Within r²SCAN+U, PbFe2O4 in R3 is found to have a mean atomic volume of 17.4 Å3/atom.
Within r²SCAN+U+rVV10, manganese tellurite in Pnma is found to have a mean atomic volume of 12.9 Å3/atom.
CdReF6 in R-3 was studied in DFT-r2SCAN, where its mean atomic volume equals 14.6 Å3/atom.
Within DFT-r2SCAN, sodium thioantimonate in P4_2/nmc is found to have a mean atomic volume of 28.4 Å3/atom. Experiment gives Na3SbS4 (P-421c) a volume of 23.39 Å³/atom (diffraction).
Within r²SCAN+rVV10, TlBS3 in P21/c is found to have a mean atomic volume of 21.1 Å3/atom. When TlBS3 (P21/c) is measured, the volume is 21.44 Å³/atom (diffraction).
Within DFT-r2SCAN, EuIr2Si2 in P4/nmm is found to have a mean atomic volume of 17.1 Å3/atom. When EuIr2Si2 (I4/mmm) is measured, the volume is 16.78 Å³/atom (diffraction).
TiCoPd2 in P4/mmm (treated as non-magnetic) was studied in DFT-r2SCAN, where its mean atomic volume equals 13.6 Å3/atom.
Within r²SCAN+rVV10, Na4AsI in I4_1/amd is found to have a mean atomic volume of 30.3 Å3/atom.